DFT results

With PBEsol, we obtain for Tl2TeBr6 [P4/mnc] a lattice constant a of 7.237 Å and a lattice constant c of 10.988 Å. Experiment gives it a = 7.468, c = 10.682 Å (diffraction).

With B3LYP, we obtain for orthorhombic CuFe2S3 a lattice constant a of 6.412 Å, a lattice constant b of 11.372 Å and a lattice constant c of 6.614 Å. As measured, CuFe2S3 (Pnma) has a = 6.459, b = 11.104, c = 6.22 Å (orthorhombic cubanite, single crystal, 300 K, Pcmn setting, single-crystal X-ray diffraction, on the paper's own axes).